Calculated properties

formula, space group, case, method, remark, result, experiment
cubic CsO4Cl, -, -0.5% uniaxial strain along [110], LDA, -, "energy relative to the unstrained cell 0.035 meV/atom; uniaxial stress, positive in tension -0.087 GPa", -
monoclinic Ta3WC4, C2/c, -, r²SCAN, -, density of states within about 0.4 eV of the Fermi level 0.300 states/eV per atom, -
alpha-LiAlO2, -, "+1.5% biaxial strain in the (0001) plane, other dimensions held", PBE+D4, -, "hole mass (harmonic mean over directions) 1.767 m_e; energy relative to the unstrained cell 5.435 meV/atom; mean in-plane stress, positive in tension 6.973 GPa", -
trigonal ZrSnSe4, P-3m1, -, HSE06, -, calculated band gap 1.0 eV, -
trigonal LaLuO3, P3m1, -, SevenNet-l3i5 (machine-learned potential), -, elastic constant C11 191.6 GPa; elastic constant C12 141.0 GPa; elastic constant C13 75.90 GPa; elastic constant C33 139.9 GPa; elastic constant C44 56.07 GPa, -
tetragonal Al2PN, P-4m2, -, r²SCAN, -, energy of formation -0.9 eV per atom, -
Sn2SSe, R-3m, -, PBEsol, -, bulk modulus 59 GPa, -
wurtzite InN, P63mc, -, PBE, doubtful, elastic constant C44 45.33 GPa; Poisson's ratio (Hill average) 0.315; Vickers hardness (empirical estimate) 7.763 GPa; longitudinal speed of sound in a polycrystal 5.353 km/s; transverse speed of sound in a polycrystal 2.782 km/s; elastic Debye temperature 367.1 K, "nanoindentation hardness 8.8 GPa (295 K, nanoindentation on the basal faces), Debye temperature 660 K (calorimetric, fit over narrow temperature range, heat capacity Debye fit); InN (P63mc): C44 55 GPa (film, grazing-incidence inelastic x-ray scattering)"
monoclinic GeSiO4, P2, -0.5% uniaxial strain along [001], r²SCAN, without LO-TO splitting, top optical phonon 1121 cm⁻¹, -
tetragonal BaFCl, P4/nmm, "-1.5% biaxial strain in the (100) plane, other dimensions held", PBEsol, -, mean distance to the nearest neighbour 2.765 Å; shortest distance from F to its first shell of neighbours 2.592 Å; longest distance from F to its first shell of neighbours 2.613 Å, -
trigonal In4GaAlAs6, P3m1, +2.4% biaxial strain in the (0001) plane, PW91, doubtful: the gap is so narrow that the bands may be crossed or inverted, calculated band gap 0.1 eV, -
hexagonal AlSb, P63/mmc, -, PBEsol, -, volume 28 Å³ per atom, AlSb (F-43m): volume 28.86 Å³/atom (diffraction)